First-principles data

| crystal | symmetry | case | lab value | functional | remark | theoretical band gap [eV] |
|---|---|---|---|---|---|---|
| Al2PSbO8 | No. 65 | - | - | M06-SX | - | 4.72 |
| ordered Mg0.4Cd0.6S | No. 44 | +1% biaxial strain in the (100) plane | - | DFT (r2SCAN) | - | 2.11 |
| SnGeIn2S5 | No. 160 | - | - | DFT (LDA) | - | 0.00 |
| LaNiO2 (lanthanum nickel oxide) | No. 123 | -2.4% biaxial strain in the (001) plane, other dimensions held | - | HSEsol | - | 0.00 |
| Ru5Ge (ruthenium germanide) | No. 10 | - | - | hybrid DFT (HSE06) | - | 0.00 |
| monoclinic Y2O3 | - | - | Y2O3 (cubic, Ia-3): band gap 5.6 eV | hybrid DFT (HSE06) | - | 5.61 |
| intermetallic HfPt2Ag | No. 123 | - | - | hybrid DFT (HSE06) | - | 0.00 |
| TiNbGe2Si2 | No. 5 | - | - | hybrid DFT (HSE06) | - | 0.00 |
| MoSSe | No. 156 | - | MoSSe (P3m1): band gap 1.96 eV (film, 1 layer, 13 K, scanning tunnelling spectroscopy) | HSE06+D3(BJ) | - | 1.02 |
| BiSbS2F2 | No. 31 | - | - | PBEsol+D3(BJ) | - | 1.50 |
| LaZrCo2Si2 (lanthanum zirconium cobalt silicide) | No. 164 | -2% biaxial strain in the (0001) plane | - | OFR2 | - | 0.00 |
| CaSn2Te3 | Immm | on the lattice of CaPb2Te3 | - | hybrid DFT (HSE06) | - | 0.93 |
| CuSnS3 (copper tin sulfide) | No. 148 | -1.5% uniaxial strain along [0001] | - | HSE06+D3(BJ) | - | 0.00 |
| Lu2O2Te | No. 164 | - | - | hybrid DFT (HSE06) | - | 1.05 |
| intermetallic Nb2Al | No. 139 | on the lattice of Nb2In | unstrained Nb2Al (P42/mnm): band gap 0 eV (a metal, no gap) | hybrid DFT (HSE06) | - | 0.00 |
| ordered Ge0.5Si3.5C | No. 160 | - | - | DFT-PBEsol | - | 0.00 |
| half-Heusler TiCoSb | No. 216 | -2% uniaxial strain along [110] | - | sX-LDA | - | 0.47 |
| AlB2N3 | No. 8 | -2% uniaxial strain along [100] | - | PBE0 | - | 4.71 |
| intermetallic LaPt4Ag | No. 216 | - | - | N12-SX | - | 0.00 |
| Li5Cl4F | R-3m | - | - | DFT (LDA) | - | 5.22 |
| ordered PbSi0.5Ge1.5 | No. 156 | - | - | r²SCAN+rVV10 | - | 0.00 |
| Ag2SbGaO4 | No. 164 | - | - | hybrid DFT (HSE06) | - | 0.81 |
| ordered In0.75Ga0.25Sb | No. 121 | - | - | SOGGA11 | doubtful: the gap is so narrow that the bands may be crossed or inverted | 0.10 |
| MgZn4SeTe4 | R3m | - | - | hybrid DFT (HSE06) | - | 1.72 |